| Formula | Space group | Functional | Mean atomic volume [Å³/atom] | observed |
|---|---|---|---|---|
| AlSb | F-43m | MACE-MPA-0 (machine-learned potential) | 29.9 | volume 28.86 Å³/atom (diffraction) |
| BaSn5 | P6/mmm | DFT-PBEsol | 29.0 | - |
| TaVC | P3m1 | DFT-PBE | 12.5 | - |
| BiZnHgBr | P3m1 | PET-OMat-S (machine-learned potential) | 35.5 | - |
| InScO3 | R32 | DFT-PBE | 12.6 | - |
| Zn3CoMnBe3 | P-4m2 | SevenNet-l3i5 (machine-learned potential) | 11.3 | - |
| Ru2NbTi | P4/mmm | MACE-MPA-0 (machine-learned potential) | 15.3 | - |
| SiC | Cm | MACE-MPA-0 (machine-learned potential) | 10.8 | SiC (R3m): volume 10.33 Å³/atom (diffraction) |
| Cd2TeS | P4/mmm | DFT-r2SCAN | 24.4 | - |
| WRbCs3SeO6 | P3 | PET-OMat-S+D3(BJ) (machine-learned potential) | 25.8 | - |
| MoSnO5 | Pmc21 | r2SCAN+SOC | 16.0 | - |
| ScBi2AlO6 | R3 | MACE-MPA-0+D3(BJ) (machine-learned potential) | 12.5 | - |